Calculated properties

GeSi3C3Sn (P3m1), uniaxial strain ε = +0.8% along [11-20] | GFN1-xTB (tight binding) | mean atomic volume 14 Å3/atom
Pt3HfSi4 (Pm), under uniaxial strain of +2.4% in the [100] direction, other dimensions fixed | r2SCAN (remark: doubtful) | energy difference ΔE with respect to the unstrained lattice 6.745 meV atom⁻¹
SnCs2GeBr6 (P4/mmm), under +0.75% shear between [100] and [001] | MACE-MPA-0 (machine-learned potential) | energy difference ΔE with respect to the unstrained lattice 0.051 meV atom⁻¹ | shear component of the stress tensor 0.058 GPa
InBN2 (P-6m2) | r2SCAN+rVV10 | average DOS within approximately ±0.2 eV of the Fermi level 0.103 states/eV per atom
Zn3CdSe3Te (Pmm2) | PBE | electron effective mass m* 0.07 m_e
C11b WSi2, uniaxial strain ε = -1.5% along [100] | rSCAN | mean atomic volume 13 Å3/atom [observed: unstrained WSi2 (I4/mmm): volume = 13.48 Å³/atom (diffraction)]
Sb2SSeTe, ultrathin sheet, +4.5% in-plane biaxial strain | PBE+D3(BJ) | lowest q = 0 optical phonon frequency ν_opt (minus sign if imaginary) 34.75 1/cm
FeNaH4 (Cmmm) | rev-vdW-DF2 | magnetic moment per atom 0.3 Bohr magnetons per atom
Ti2ZrPb3O9 (Pmm2), biaxially strained by +2% in the (001) plane | PBEsol0 | calculated minimum direct band gap 4.304 eV
FeHgO2 (Fddd) | r2SCAN | magnetic moment per atom 0.0 Bohr magnetons per atom
HfNbZr2Si4 (Pm) | PBE | calculated band gap 0.0 eV
Hf5Te4 (I4/m) | PBEsol | mean atomic volume 23 Å3/atom
MoRu (P-6m2), +1.6% biaxial strain in the (0001) plane, other dimensions held | LDA (remark: without LO-TO splitting) | highest optical phonon frequency at Γ 156 1/cm
Ca2Co12As7 (P-3) | PBE | formation energy from the elements -0.4 eV per atom
MgH4O2Cl2 (C2/m), under +1.12% shear between [001] and [010] | PBE | lowest q = 0 optical phonon frequency ν_opt (minus sign if imaginary) 56.59 1/cm | average high-frequency dielectric constant 2.459 | directionally averaged long-wavelength refractive index 1.568
tetragonal BiOCl (P4/nmm) | LDA (VWN) | calculated minimum direct band gap 2.837 eV [observed: smallest direct gap = 3.5 eV (298 K, optical absorption)]
δ-Ni3Nb | PBE | mean atomic volume 12 Å3/atom [observed: volume = 12.44 Å³/atom (diffraction)]
Al2Ga3InP6 (Pm) | SevenNet-l3i5 (machine-learned potential) | bulk elastic modulus 72 GPa
NiPtS2 (Pmmm) | PBEsol | mean atomic volume 17 Å3/atom
TaHf4C5 (R-3m), +2% biaxial strain parallel to (10-10), zero out-of-plane strain | PBEsol (remark: doubtful) | energy difference ΔE with respect to the unstrained lattice 19.13 meV atom⁻¹
MoSSe (P63mc) | LDA | mean atomic volume 18 Å3/atom
TiNbRu2 (Fm-3m), at 5 GPa | r2SCAN (remark: without LO-TO splitting) | highest optical phonon frequency at Γ 225 1/cm
rhombohedral FeLaO3, P = 6 GPa | PBEsol (remark: doubtful) | electron effective mass m* 1.13 m_e
TiPbO3 (P4mm), biaxially strained by +1.2% in the (100) plane | LDA | energy difference ΔE with respect to the unstrained lattice 1.888 meV atom⁻¹ | mean biaxial stress (tension positive) 2.338 GPa
rutile TiO2, under +0.75% shear between [100] and [001] | PET-OMAD-S (machine-learned potential) | energy difference ΔE with respect to the unstrained lattice 0.206 meV atom⁻¹ | shear component of the stress tensor 0.866 GPa
Zn3InGaO6 (R3m), +2% uniaxial strain along [0001] | PBE (remark: doubtful: the differences between the cells may be largely numerical noise or rounding) | electron effective mass m* 0.17 m_e [observed: unstrained Zn3InGaO6 (R-3m): electron mass = 0.2 m_e (Seebeck coefficient against carrier density)]
rock-salt SiC (Fm-3m), +3.6% uniaxial strain along [111] | PBE+D3(BJ) | average DOS within approximately ±0.2 eV of the Fermi level 0.148 states/eV per atom | energy difference ΔE with respect to the unstrained lattice 21.43 meV atom⁻¹ | σ (uniaxial, tension positive) 23.37 GPa
cubic ZrBaO3 (Pm-3m), uniaxial strain ε = +2.25% along [001] | r2SCAN | calculated band gap 3.6 eV [observed: unstrained ZrBaO3 (Pm-3m): band gap = 4.97 eV (powder, 295 K, diffuse reflectance)]
NbNiCuAl (P4mm) | PBE | mean atomic volume 14 Å3/atom
GdAlO3 (P3m1) | rigid-ion Morse (force field) (remark: doubtful: it relaxed to a cell whose proportions differ from the given one's by over 8%) | c44 67.25 GPa | ν_H 0.351 | isotropic aggregate V_P 4.991 km s⁻¹ | v_t (polycrystal) 2.391 km s⁻¹ | elastic Debye temperature θ_D 350.4 K [observed: GdAlO3 (perovskite structure, Pnma): longitudinal speed of sound = 6.75 km/s (polycrystal), transverse speed of sound = 4.01 km/s (polycrystal)]
ZrSn2S6, sheet, -1% biaxial strain in its plane | PBE | calculated band gap 0.9 eV
MoZrHfN3 (P3m1) | PBE | formation energy from the elements -1.2 eV per atom